First-principles data

Formula, Symmetry, Case, Theory, Remark, Maximum zone-center phonon frequency (no LO-TO splitting) [cm⁻¹], experiment
cinnabar (HgS), -, -1.6% biaxial strain in the (11-20) plane, HSE06+D3(BJ), without LO-TO splitting, 349, unstrained HgS (P3121): highest zone-centre phonon = 342 cm⁻¹ (Raman and infrared spectroscopy)
Sn2BaTl2Te4, "C2/m, monoclinic", -3% uniaxial strain along [010], r2SCAN meta-GGA, without LO-TO splitting, 150, -
PdCs2Se2, "Immm, orthorhombic", -, r2SCAN meta-GGA, without LO-TO splitting, 226, -
HfCdO3, "R-3, rhombohedral", "+2.4% biaxial strain in the (10-10) plane, other dimensions held", HSE06 hybrid DFT, without LO-TO splitting, 629, -
Ta5Mo, Cmmm, -, PET-OMAD-S (machine-learned potential), without LO-TO splitting, 207, -
Zn3InSnSe2, R-3m, -, DFT (PBEsol), without LO-TO splitting, 182, -
zircon-type ScVO4, I41/amd, -, DFT (PBEsol), without LO-TO splitting, 923, "highest zone-centre phonon = 914.2 cm⁻¹ (powder, Raman)"
Ti3S2Se3Te, "P3m1, trigonal", -, r2SCAN+rVV10, without LO-TO splitting, 357, -